Computed values

Crystal & Space group & System & Method & Remark & Result & measured \\
\hline
AlBP2 & No. 160 & - & hybrid DFT (HSE06) & - & calculated band gap 1.36 eV & - \\
NaAlSnTeSe3 & No. 1 & - & PET-OMat-S (machine-learned potential) & - & ΔEf -0.67 eV per atom & - \\
LaYRu2Co2B4 & No. 21 & +1.5% strain along the [100] axis, no transverse cell relaxation & rev-vdW-DF2 & - & average DOS within approximately ±0.2 eV of the Fermi level 0.272 states/eV per atom; E_strained − E_unstrained 3.017 meV per atom; σ (uniaxial, tension positive) 4.704 GPa & - \\
CsNa4CuO2Se & No. 123 & - & hybrid DFT (HSE06) & - & ΔEf -1.06 eV per atom & - \\
Sr2FeO3 & No. 71 & - & r²SCAN+SOC & - & total magnetic moment per atom 0.50 μ_B/atom & - \\
Ca4B2O6BrCl & P3m1 & - & optB88-vdW & doubtful: it includes the strain energy of another functional's geometry & ΔEf -3.05 eV per atom & - \\
Mg2Y3Zn & No. 164 & - & DFT (PBEsol) & - & second-order elastic constant C33 104.0 GPa; second-order elastic constant C44 21.46 GPa; ħω_p (directional average) 3.011 eV; bare in-plane plasma frequency ωp,ab 3.213 eV; Drude plasma energy ħω_p along the c axis 2.560 eV; (ρλ)_avg over directions 15.08 10⁻¹⁶ Ω m² & - \\
BaHfSb2O8 & No. 164 & - & r²SCAN+D3(BJ)-ATM & - & ΔEf -2.24 eV per atom & - \\
TiZnAl2 & No. 139 & - & DFT (PBEsol) & - & (ρλ)_avg over directions 9.327 10⁻¹⁶ Ω m²; resistivity–mean free path product in the basal plane 9.418 10⁻¹⁶ Ω m²; ρ0 × λ (∥ c) 9.151 10⁻¹⁶ Ω m²; ν_VRH 0.236; longitudinal wave velocity of the polycrystalline aggregate 6.714 km/s; transverse sound velocity vt of the polycrystalline aggregate 3.949 km/s & - \\
SnS2 & No. 166 & - & r²SCAN+D3(BJ) & - & volume per atom 23.0 Å³ per atom & - \\
Zr3AlC & No. 221 & - & HISS & - & ν_VRH 0.237; longitudinal wave velocity of the polycrystalline aggregate 7.049 km/s; transverse sound velocity vt of the polycrystalline aggregate 4.140 km/s; Debye temperature from elastic wave velocities 519.8 K & - \\
Ta3Ti3Ge2Si & No. 189 & in the unit cell of Zr3Ti3Ge2Si & DFT (r2SCAN) & - & mean nearest-neighbour distance 2.688 angstrom; average Ta-site bond length (11 nearest neighbors) 2.994 angstrom & - \\
Nb6VZn & No. 139 & - & DFT (r2SCAN) & doubtful & phonon-limited basal-plane resistivity at room temperature 57.06 uOhm cm; 300 K lattice-scattering resistivity along c 135.6 uOhm cm; electron-phonon coupling constant λ 1.390; mean free path of electrons at room temperature 1.324 nm & - \\
WC-type MoN & - & - & DFT (r2SCAN) & - & lattice parameter a 2.867 angstrom; unit cell dimension c 2.843 angstrom; ρ 9.025 g/cm^3; mean nearest-neighbour distance 2.182 angstrom; mean separation ⟨d⟩ between molybdenum and its 6 closest neighbors 2.182 angstrom & a = 2.86, c = 2.804 Å (WC type); MoN (hexagonal): density = 9.18 g/cm³ (theoretical (full) density) \\
Ta2ZnC & No. 166 & - & DFT (PBEsol) & - & bulk modulus B0 197 GPa & - \\
CaCdO2 & No. 166 & - & hybrid DFT (HSE06) & - & calculated minimum direct band gap 3.835 eV & Cd0.5Ca0.5O (alloy, Fm-3m): optical gap = 2.83 eV \\
BaCaF2 & R-3m & +1.6% uniaxial strain along [11-20] & CAM-B3LYP & - & E_strained − E_unstrained 0.681 meV per atom; σ (uniaxial, tension positive) 0.760 GPa & - \\
Li3BrICl & No. 9 & (100) plane strained biaxially by -1.5% & DFT (r2SCAN) & - & E_strained − E_unstrained 1.438 meV per atom; mean in-plane normal stress in the tension-positive convention -0.610 GPa & - \\
Zn4SSeTe2 & P3m1 & - & DFT (PBEsol) & - & second-order elastic constant C13 34.82 GPa; second-order elastic constant C33 111.0 GPa; second-order elastic constant C44 22.18 GPa; ν_VRH 0.304; longitudinal wave velocity of the polycrystalline aggregate 4.161 km/s; transverse sound velocity vt of the polycrystalline aggregate 2.209 km/s & - \\
In3Ga2As4Bi & No. 160 & - & DFT (PBEsol) & without LO-TO splitting & top zone-centre optical mode 239 1/cm & - \\
Lu2O2Se & No. 164 & - & DFT (r2SCAN) & - & ΔEf -3.36 eV per atom & - \\
AgGaSe2 & No. 166 & - & WC & - & calculated band gap 0.00 eV & AgGaSe2 (chalcopyrite, I-42d): band gap = 1.83 eV (300 K) \\
HfAgZn & No. 187 & - & DFT (r2SCAN) & - & lattice parameter a 4.557 angstrom; unit cell dimension c 2.904 angstrom; ρ 11.19 g/cm^3; mean nearest-neighbour distance 2.722 angstrom & - \\
Zr3Pb & No. 194 & - & DFT (LDA) & - & volume per atom 21.5 Å³ per atom & - \\